Experiment gives SiO2 (P3221) at ambient pressure a volume of 12.56 Å³/atom (diffraction). When silica in R32 (at a pressure of 10 GPa) is calculated with r2SCAN, the V/N is 13.6 Å³/atom. We ran OFR2 on Fe₃VZr₂ in R-3m (at a pressure of 16 GPa) and found that its V/N is 13.1 Å³/atom. We ran PBEsol on AgGaZr in Amm2 (remark: doubtful: it relaxed to a cell whose proportions differ from the given one's by over 8%) and found that its V/N is 17.8 Å³/atom. When In3Ga2P2Sb3 in R3m (+1% uniaxial strain along [0001]) is calculated with r2SCAN, the V/N is 29.1 Å³/atom. We ran HSE06 on AsBSi₂ in I-42d (biaxial ε_∥ = -0.75%, (001) plane) and found that its V/N is 16.0 Å³/atom. We ran r2SCAN on CsHIORb in Cm and found that its V/N is 33.0 Å³/atom. When La3NAs2 in Immm is calculated with HSE06, the V/N is 25.6 Å³/atom. When AsRuV in F-43m is calculated with PET-MAD-S 1.6 (machine-learned potential), the V/N is 15.9 Å³/atom. When N₉Sb in R-3 (at a pressure of 8 GPa) is calculated with r²SCAN+D3(BJ), the V/N is 11.6 Å³/atom. When Cu₂GaScSe₄ in I-42m is calculated with HSE06, the V/N is 23.3 Å³/atom. When CuHfMnRh in F-43m is calculated with HSE06, the V/N is 15.9 Å³/atom. As measured, AgAlS2 (I-42d) has a volume of 20.80 Å³/atom (diffraction). When chalcopyrite silver aluminum sulfide is calculated with PBEsol, the V/N is 20.7 Å³/atom.